Within MACE-MPA-0 (machine-learned potential), NiZnY2B2N2 [P-4m2] is found to have an average volume per atom of 12.0 Å^3/atom.
ScYCTe [P-6m2] was studied in HSE06, where its average volume per atom equals 20.1 Å^3/atom.
Within HSE06, W2VNbZr2 [C2/m] is found to have an average volume per atom of 18.2 Å^3/atom.
GaO [Immm] was studied in r2SCAN, where its average volume per atom equals 13.5 Å^3/atom.
In the lab, KLiTe (P4/nmm) shows a volume of 30.12 Å³/atom (diffraction). KLiTe [P4/nmm] was studied in TPSS, where its average volume per atom equals 30.7 Å^3/atom.
Within PBEsol+D3, copper aluminium ditelluride [I-42d] ((001) biaxial strain, ε = -0.8%) is found to have an average volume per atom of 26.4 Å^3/atom.
Bi2SnMg [I-42d] was studied in PET-OMat-S (machine-learned potential), where its average volume per atom equals 39.2 Å^3/atom.
AgLiB2Se4 [I-4] was studied in MACE-MPA-0 (machine-learned potential), where its average volume per atom equals 18.8 Å^3/atom.
Within PBEsol, RbAgTl2BrCl3 [Pm] is found to have an average volume per atom of 31.6 Å^3/atom.
In the lab, unstrained GaNiTi (P-62m) shows a volume of 14.08 Å³/atom (diffraction). GaNiTi [P-62m] ((10-10) biaxial strain, ε = +0.5%) was studied in HSE06, where its average volume per atom equals 13.7 Å^3/atom.
PdRbCsF4 [Pmmm] was studied in LC-ωPBE, where its average volume per atom equals 23.7 Å^3/atom.
Ba4Ge3O10 [I4/mmm] was studied in PET-MAD-S 1.6+D3(BJ) (machine-learned potential), where its average volume per atom equals 13.0 Å^3/atom.
Within PBEsol, LaAu5 [F-43m] is found to have an average volume per atom of 19.7 Å^3/atom.
Experiment gives unstrained MgSiO3 (Pbca) a volume of 10.41 Å³/atom (diffraction). post-perovskite magnesium metasilicate (-1% strain applied along the [010] axis) was studied in r2SCAN, where its average volume per atom equals 8.0 Å^3/atom.
As measured, InN (P63mc) at ambient pressure has a volume of 15.39 Å³/atom (diffraction). Within GFN1-xTB (tight binding), indium mononitride [F-43m] (pressure: 5 GPa) is found to have an average volume per atom of 16.4 Å^3/atom.
Within PET-MAD-S 1.6 (machine-learned potential), SnGeAs2 [I-42d] (remark: doubtful: it relaxed to a cell whose proportions differ from the given one's by over 8%) is found to have an average volume per atom of 25.6 Å^3/atom.
Within MACE-MPA-0 (machine-learned potential), Ir5Ta3 [Amm2] is found to have an average volume per atom of 15.5 Å^3/atom.
Within PET-OMat-S (machine-learned potential), AlPd3 [I4/mcm] is found to have an average volume per atom of 14.9 Å^3/atom.
InBiO4 [P2/c] was studied in PBEsol, where its average volume per atom equals 13.1 Å^3/atom.
PtSnS2Se2 [C2/m] (+0.8% strain applied along the [001] axis) was studied in HSE06+D3(BJ), where its average volume per atom equals 21.7 Å^3/atom.
When BaMgGe (P4/nmm) is measured, the volume is 28.42 Å³/atom (diffraction). BaMgGe [P4/nmm] was studied in LDA, where its average volume per atom equals 26.9 Å^3/atom.
Within r2SCAN, SiGeO4 [I41md] is found to have an average volume per atom of 8.5 Å^3/atom.
tin dibromide [C2/m] (-1.5% strain applied along the [100] axis) was studied in rVV10, where its average volume per atom equals 32.0 Å^3/atom.
Within MACE-MPA-0 (machine-learned potential), RhIr [Pmmn] is found to have an average volume per atom of 14.2 Å^3/atom.
Mg4CuGa [I422] (-1.5% biaxial strain in the (100) plane) was studied in HSE06, where its average volume per atom equals 19.3 Å^3/atom.
Experimentally, GaInO3 (P63/mmc) has a volume of 11.42 Å³/atom (diffraction). GaInO3 II was studied in r2SCAN+D4, where its average volume per atom equals 11.4 Å^3/atom.
Within PET-OMat-S (machine-learned potential), Sn3Fe2Si [I4mm] is found to have an average volume per atom of 18.1 Å^3/atom.
Sn2Ge4SiC [Fmm2] (+2.4% strain applied along the [001] axis) was studied in r2SCAN, where its average volume per atom equals 22.1 Å^3/atom.
Within Stillinger-Weber (force field), Zn2Hg2CdSe5 [Imm2] is found to have an average volume per atom of 25.8 Å^3/atom.
Within PBEsol, MoSSe [Pnma] is found to have an average volume per atom of 16.9 Å^3/atom.
Within PBEsol, AlInLi2Se4 [I-4] is found to have an average volume per atom of 24.3 Å^3/atom.
Within HSE06, K4H2ClBr [P2/m] (pressure: 6 GPa) is found to have an average volume per atom of 22.5 Å^3/atom.